DFT results

Compound, Symmetry, System, Theory, Remark, Maximum zone-center phonon frequency (no LO-TO splitting) [1/cm], observed
In1 P3 Sb4, "Cm, monoclinic", keeping the InB3Sb4 lattice, r²SCAN, without LO-TO splitting, 466, -
HfZr2Al, P4/mmm, -, GGA-PBEsol, without LO-TO splitting, 253, -
Hf3 S1, "R-3c, rhombohedral", keeping the Ti3S lattice, r²SCAN, without LO-TO splitting, 540, -
TaCr2N, Cmmm, -, MACE-MPA-0 (machine-learned potential), without LO-TO splitting, 481, -
Br1 Cs2 I4 O1 Ta1, "I4mm, tetragonal", -, GGA-PBEsol, without LO-TO splitting, 924, -
B4 V1 W1, "Immm, orthorhombic", -, GGA-PBEsol, without LO-TO splitting, 890, -
Co2 Nb1, "Immm, orthorhombic", -, GGA-PBEsol, without LO-TO splitting, 237, -
Li1 Ni1 Rh1 Sc1, "F-43m, cubic", -, HSE, without LO-TO splitting, 411, -
Na2InRhCl6, R3, -, GGA-PBEsol, without LO-TO splitting, 244, -
Ca4SnTe5, I4/mmm, -, r²SCAN, without LO-TO splitting, 186, -
Al2 Ga1 N6 Y3, "P3m1, trigonal", -, r²SCAN, without LO-TO splitting, 806, -
cubic SrCl2, -, -, PET-OMAD-S+D3(BJ) (machine-learned potential), without LO-TO splitting, 189, -
γ-TiAl, "P4/mmm, tetragonal", -, HISS, without LO-TO splitting, 307, -
Ir4 Mg3 Zr1, "P4/mmm, tetragonal", -, SevenNet-0 (machine-learned potential), without LO-TO splitting, 322, -
As1 Ga2 In1 N2, "P3m1, trigonal", -, HSE, without LO-TO splitting, 657, -
delafossite PdCoO2, -, "uniaxial [0001] strain of +1.5%, laterally clamped", GGA-PBEsol, without LO-TO splitting, 655, "unstrained PdCoO2 (delafossite, R-3m): highest zone-centre phonon = 730 cm⁻¹ (single crystal)"